First-principles data

According to r2SCAN, La6CoIn2 [P-62m] has an average volume per atom of 30.8 Å³ per atom.
At the HSE06 level, Fe2Y2Ba4O11 [Pmc2_1] shows a computed direct band gap of 2.47 eV, a crystal density of 5.68 g cm⁻³ and a ΔE vs. competing phases of 29 meV/atom.
At the r²SCAN+rVV10 level, Sr2NiGa [R3m] shows a bulk modulus B0 of 26 GPa.
According to HSE06, monoclinic sulfur hexafluoride has a computed direct band gap of 9.24 eV.
At the HSE06 level, BeLiN [P2_1/c] shows a computed direct band gap of 4.17 eV.
At the r2SCAN level, VCu2RbS4 [Ama2] shows a formation energy of -0.99 eV atom⁻¹.
According to G0W0@r²SCAN (with r²SCAN's spin-orbit coupling added), InCaF5 [C2/c] has a computed direct bandgap Eg,dir (G0W0 with SOC) of 8.71 eV and a computed difference between the direct and fundamental band gaps (G0W0+SOC) of 0.00 eV.
Experimentally, Fe(OH)2 (P-3m1) has an ordered moment of 3.5 μB (for Fe, 10 K, neutron powder diffraction). According to HSE06+D3, brucite-type ferrous hydroxide has a maximum on-site magnetic moment of 3.52 Bohr magnetons, a volume magnetization μ0M of 0.00 T and a ferromagnetic stabilization energy relative to the lowest competing magnetic order of -0.7 meV per magnetic atom.
According to r2SCAN, the SnPd5Mn2 (201) surface [Pbam] has a work function Φ of 4.60 eV.
According to r²SCAN+rVV10, SnRb2Te5 [I4/mcm] has an average volume per atom of 36.5 Å³ per atom.
According to r2SCAN, the Fe11VY (001) surface [Imm2] has a surface energy of 2.24 J/m².
At the HSE06 level, Sr5Nb4O15 [P-3c1] shows a formation energy of -3.03 eV atom⁻¹.
According to HSE06, PbFCl-type calcium hydride bromide has a computed energy band gap of 5.19 eV.
At the r2SCAN level, the FeMn (001) surface [Pmma] shows a surface energy of 1.70 J/m².
According to r2SCAN, the (105) surface of ScFe2Si2 [I4/mmm] has a work function Φ of 3.95 eV.
At the r2SCAN level, the monoclinic scandium oxyfluoride (100) surface shows an E_vac − E_VBM of 7.67 eV.
According to r2SCAN, IrMn2 [Cmcm] has a computed energy band gap of 0.00 eV.
According to r²SCAN+rVV10, the NH4HCO2 (110) surface [Pc] has a surface energy of 0.27 J/m².
According to r2SCAN, the InLa2Ge2 (210) surface [P4/mbm] has a surface energy of 0.82 J/m².
According to r2SCAN, TaGa5Sc3O14 [P321] has a formation energy of -2.60 eV atom⁻¹.
According to PBEsol, Ga2GeSe [I-42d] has a bulk modulus B0 of 57 GPa.
As measured, AgAsO3 (Pca21) has a volume of 13.57 Å³/atom (diffraction). According to first-order quasi-harmonic phonons in HSE06 (with r²SCAN's k-mesh correction), AgAsO3 [R-3] has a HSE06 volume at room temperature including vibrational effects of 12.15 Å³ per atom and a fraction of the positive expansion contribution compensated by NTE modes (mode Grüneisen parameter γi < 0) at room temperature, calculated with HSE06 of 0.00 %.
According to r2SCAN, MnPt3Cu4 [Immm] (remark: the magnetic order is undecided) has a maximum on-site magnetic moment of 4.02 Bohr magnetons, a volume magnetization μ0M of 0.00 T, an abs((N_↑ − N_↓)/(N_↑ + N_↓)) at EF of 0.00 % and a ferromagnetic stabilization energy relative to the lowest competing magnetic order of -2 meV per magnetic atom.
According to r²SCAN+U, CuBaB2O5 [C2] (remark: the magnetic order is undecided) has a magnetic moment of 0.11 μB/atom.